First-principles data

| compound | symmetry | case | functional | remark | result | experiment |
|---|---|---|---|---|---|---|
| NiPt | R-3m, #166 | (10-10)-oriented surface, 6.2 Å thick layer | PBEsol | - | magnetic moment per atom 0.6 μB per atom | - |
| MnNiCl2I2 | Cm | sheet, 2 layers | rev-vdW-DF2 | - | cleavage energy Ecl 0.2 J/m^2 | - |
| RbLi6BiO6 | R-3m | neutral O vacancy, 28-atom cell | HSE06@PBE | doubtful | calculated maximum gap around the Fermi energy 1.604 eV | - |
| MoSeTe | P6_3mc, #186 | atomically thin sheet, 1-layer-thick film | r²SCAN | doubtful: it includes the strain energy of another functional's geometry | formation energy per atom -0.5 eV atom⁻¹ | - |
| LaYNb2O8 | C2, #5 | neutral La on the Nb site (La_Nb) (site 1 of 2), 24-atom simulation cell | PBEsol | - | average outward breathing displacement of the defect's nearest neighbours 0.389 Å; largest displacement magnitude among host-lattice atoms 0.566 Å | - |
| PbSnSSe | R3m, #160 | (11-20)-oriented surface, 12.6 Å thick layer | PBEsol | - | CBM depth below vacuum 3.5 eV | - |
| hexagonal lanthanum oxide | P-3m1, #164 | (0001)-oriented surface, 18.1 Å thick layer | LDA (VWN) | doubtful: it includes the strain energy of another functional's geometry | γ_surf 1.0 J/m^2 | - |
| ordered Ge1.5Si1.5N4 | P-6, #174 | Ga replacing Si (Ga_Si), sublattice concentration 1/6 | PBE | doubtful | total magnetization of the cell 0.137 Bohr magnetons; highest spin moment of any atom 0.055 Bohr magnetons | - |
| BiSI | Pnma | - | PET-OMat-S+D3(BJ) (machine-learned potential) | doubtful: it relaxed to a cell whose proportions differ from the given one's by over 8% | volume per atom 30 Å³/atom | volume 29.62 Å³/atom (diffraction) |
| aluminum | - | (001) thin film, thickness ≈ 10 Å | PBEsol | - | unit cell dimension a 2.839 Å; mean NN distance 2.834 Å; geometric thickness (center to center of the outermost atoms) 8.074 Å | - |
| TiHfCN | I-4m2, #119 | neutral C-site vacancy (V_C) (next to 4 Hf and 2 Ti), 32-atom supercell, referenced to the pure elements | PBEsol | - | defect formation enthalpy ΔHf 1.6 eV | - |
| CoAgCu2 | Pmm2, #25 | - | PBEsol | - | unit cell dimension a 2.562 Å; cell parameter along the b axis 4.239 Å; c 4.634 Å | - |
| SnSi7 | Cm | - | PET-OMat-S (machine-learned potential) | - | volume per atom 22 Å³/atom | - |
| half-Heusler ScAuSn | - | - | HSE06 | - | calculated electronic band gap 0.3 eV | - |
| gallium selenide | - | As replacing Se (As_Se) in a sheet, doped with 5.56% arsenic | PBE | - | VBM depth below vacuum 5.5 eV | - |
| Co4HfZrGe4 | Cmmm | - | MACE-MPA-0 (machine-learned potential) | - | volume per atom 15 Å³/atom | - |